MACE-MPA-0 (machine-learned potential) gives LiScO$_2$ (lithium scandate) (I$\bar{4}$2d) an E$_f$ of -2.97 eV/atom.
HSE06 hybrid DFT gives β-HfMo2O8 (C2/c) (-1% biaxial strain in the (001) plane) a calculated minimum direct band gap of 4.446 eV.
B3LYP predicts that BaPbF$_6$ (barium hexafluoroplumbate) (R$\bar{3}$m) has a calculated band gap E$_g$ of 5.49 eV.
r2SCAN meta-GGA gives YZrNb2Ge2 (P4mm) a mean atomic volume of 19.9 A^3/atom.
optB86b-vdW predicts that ScZn$_2$Al (P4/mmm) (with the lattice vectors of ScZn$_2$Ga) has an average DOS within approximately ±0.2 eV of the Fermi level of 0.638 states/eV per atom and a Fermi-surface average of v$_F$ of 5.240 10⁵ m/s.
PET-OMat-S (machine-learned potential) predicts that HgCd$_2$STe$_2$ (C2) has a modulus of rigidity (Hill average) of 14.68 GPa, a Young's modulus (Voigt–Reuss–Hill average) of 38.42 GPa, a Poisson's ratio (Voigt–Reuss–Hill average) of 0.309, a v$_L$ (polycrystal) of 2.804 km s⁻¹, a polycrystalline shear wave velocity of 1.475 km s⁻¹ and a Debye temperature derived from elastic moduli of 159.4 K.
M06-SX gives MgGeN$_2$ (magnesium germanium nitride) (I$\bar{4}$2d) (-3.6% (110) biaxial strain, out-of-plane dimension fixed) a calculated band gap E$_g$ of 4.81 eV. When MgGeN2 (Pna21) is measured, the band gap is 4.28 eV (film, optical transmittance).
SevenNet-0 (machine-learned potential) predicts that Sb$_3$GaS$_4$Te$_2$ (Cm) (remark: without LO-TO splitting) has a maximum zone-center phonon frequency (no LO-TO splitting) of 318 cm^-1.
DFT-LDA gives BaTl$_2$As$_2$ (R$\bar{3}$m) (remark: doubtful: it includes the strain energy of another functional's geometry) an E$_f$ of -0.42 eV/atom.
GGA-PBEsol gives RhCu$_5$ (P4/mmm) (with the lattice vectors of AuCu$_5$) an intrinsic resistivity at 300 K of 9.8 μΩ·cm.
r2SCAN meta-GGA predicts that TaWMoAs$_3$ (R3) has a phonon contribution to the basal-plane electrical resistivity at 300 K of 30.19 μΩ·cm, a ρ$_c$ (phonon-limited, 300 K) of 14.37 μΩ·cm, a λ$_{ep}$ of 0.345 and an electronic mean free path at T = 300 K of 5.686 nm.
GGA-PBEsol gives BeCa$_3$O$_4$ (I$\bar{4}$2m) (remark: doubtful) a hole effective mass (harmonic mean over directions) of 6.906 m_e.
HSE06 hybrid DFT predicts that TiCoPtGa (I$\bar{4}$m2) (under 8 GPa pressure) (remark: without LO-TO splitting) has a maximum zone-center phonon frequency (no LO-TO splitting) of 308 cm^-1.
GGA-PBEsol gives OsPdAs (F$\bar{4}$3m) a wavenumber of the lowest-lying optical phonon at the Brillouin zone centre (negative if imaginary) of 192.4 cm^-1.
HSE03 gives Hf$_4$AuC$_2$S (P$\bar{6}$m2) a calculated band gap E$_g$ of 0.00 eV.
PET-MAD-S 1.6 (machine-learned potential) gives CaAg$_4$P$_2$ (Cmmm) ((001) plane strained biaxially by -0.8%) a wavenumber of the lowest-lying optical phonon at the Brillouin zone centre (negative if imaginary) of 71.74 cm^-1.
HSE06 hybrid DFT gives Ca$_2$Pt$_3$Cu (R$\bar{3}$m) a mean atomic volume of 18.2 A^3/atom.
HSE03 predicts that rhombohedral ordered SnS0.25Se0.25Te0.5 (R3m) has a calculated band gap E$_g$ of 0.28 eV.
GGA-PBEsol gives Na$_2$MgZrS$_4$ (P2/m) a bulk modulus B of 53 GPa.
r2SCAN meta-GGA gives Zr$_2$CrAu (Fm$\bar{3}$m) (with the lattice vectors of Zr$_2$MoAu) a net spin moment of 0.51 Bohr magnetons per atom.
rVV10 gives Ga$_2$SiGeTe$_2$ (Cm) a mean atomic volume of 28.3 A^3/atom.
MS2 predicts that MgCN$_2$ (magnesium cyanamide) (R$\bar{3}$m) ((11$\bar{2}$0) plane strained biaxially by +0.5%) has a calculated minimum direct band gap of 4.808 eV.
r2SCAN meta-GGA predicts that MoVC (I$\bar{4}$2d) has a mean atomic volume of 11.9 A^3/atom.
HSE12 predicts that SrSb$_2$SnO$_6$ (R3) has a calculated band gap E$_g$ of 4.55 eV.
PET-OMat-S (machine-learned potential) predicts that Cu$_4$SiGeS$_6$ (Cm) has a wavenumber of the lowest-lying optical phonon at the Brillouin zone centre (negative if imaginary) of 60.34 cm^-1.
GGA-PBEsol predicts that Cu$_2$ZnSiS$_2$Se$_2$ (Fmm2) (under 4 GPa pressure) (remark: without LO-TO splitting) has a maximum zone-center phonon frequency (no LO-TO splitting) of 477 cm^-1.
vdW-DF-cx gives LaNiCuGa (R3m) an E$_f$ of -0.43 eV/atom.
GGA-PBEsol gives Ir$_4$Co (R$\bar{3}$m) a polycrystalline shear wave velocity of 3.272 km s⁻¹ and a Debye temperature derived from elastic moduli of 454.4 K.
SevenNet-0 (machine-learned potential) gives WRu$_3$Co$_2$ (P$\bar{6}$m2) a mean atomic volume of 13.6 A^3/atom.
HSE06 hybrid DFT predicts that Pd$_2$Cl$_5$F$_3$ (Cm) has a calculated minimum direct band gap of 1.524 eV.
GGA-PBEsol predicts that CaAl2Si2-type BaCd$_2$As$_2$ (P$\bar{3}$m1) (under 1 GPa pressure) has a wavenumber of the lowest-lying optical phonon at the Brillouin zone centre (negative if imaginary) of 56.44 cm^-1, an average lattice thermal conductivity at 300 K of 4.001 W/(m K), a lattice thermal conductivity perpendicular to the c axis at 300 K of 4.482 W/(m K), a κ$_L$ along the c axis at 300 K of 3.038 W/(m K) and a κ$_l$,avg (300 K, no isotope scattering) of 4.041 W/(m K). In the lab, BaCd2As2 (P-3m1) at ambient pressure shows a thermal conductivity of 2.83 W/(m K) (polycrystal, 295 K, laser flash).
r2SCAN meta-GGA gives Mg$_2$PbS$_3$ (P$\bar{3}$m1) a hole effective mass (harmonic mean over directions) of 0.422 m_e.